Calculations on the Ca-Pt-In compound Ca₂PtIn (P4/mmm) with PBEsol yield a volume of 24 Å³ per atom.
With HSE06, we obtain for molybdenum selenide (Mo₄Se₃) (R-3m) (in the Bi₄Se₃ lattice) a net moment of 0.9 μB per atom.
With PBEsol, we obtain for barium mercury selenide (BaHgSe₂) (Amm2) an energy of formation of -1.2 eV per atom.
With r²SCAN, we obtain for CaZrGeO₅ (C2/c) an energy of formation of -3.0 eV per atom.
In experiments on Cu2MgSiS4 (Pmn21), the band gap is 3.2 eV (powder, UV/Vis/NIR diffuse reflectance). With HSE06, we obtain for Cu₂MgSiS₄ (I-42m) a computed smallest direct gap of 3.003 eV.
Calculations on TlInBi2S4 (R-3m) (2 + 2 superlattice) with HSE06 yield an energy of formation of -0.4 eV per atom.
Calculations on scandium indium gallium nitride (ScIn₃GaN₅) (R3m) with PET-OMat-S (machine-learned potential) yield a bulk modulus of 128 GPa.
With PET-OMat-S (machine-learned potential), we obtain for the Co-Pt-Ni compound Co₃Pt₃Ni₂ (Fmmm) a bulk modulus of 191 GPa.
With PBEsol, we obtain for barium palladium phosphide (BaPd₂P₂) (P4/mmm) a density of states within about 0.2 eV of the Fermi level of 0.375 states/eV per atom, a Drude plasma energy (mean over directions) of 4.223 eV, a Drude plasma energy (in the basal plane) of 4.713 eV, a Drude plasma energy (along c) of 3.011 eV, a resistivity times mean free path, ρλ (mean over directions) of 21.76 10⁻¹⁶ Ω m² and a resistivity times mean free path, ρλ (in the basal plane) of 17.87 10⁻¹⁶ Ω m².
Calculations on MgAgSe₂O₆ (C2/m) with HSE06 yield a volume of 15 Å³ per atom.
Calculations on the Mo-Pb compound MoPb₂ (I4/mcm) with PBEsol yield a density of states within about 0.4 eV of the Fermi level of 0.624 states/eV per atom, a shear modulus (Hill average) of 64.66 GPa, a Young's modulus (Hill average) of 161.6 GPa, an elastic constant C11 of 186.9 GPa, an elastic constant C12 of 45.85 GPa and an elastic constant C13 of 74.38 GPa.
With PBEsol, we obtain for mercury bismuth phosphide (HgBiP) (P3m1) an elastic constant C33 of 50.05 GPa, an elastic constant C44 of 17.92 GPa, a Poisson's ratio (Hill average) of 0.309, a longitudinal speed of sound in a polycrystal of 2.574 km/s, a transverse speed of sound in a polycrystal of 1.352 km/s and an elastic Debye temperature of 154.4 K.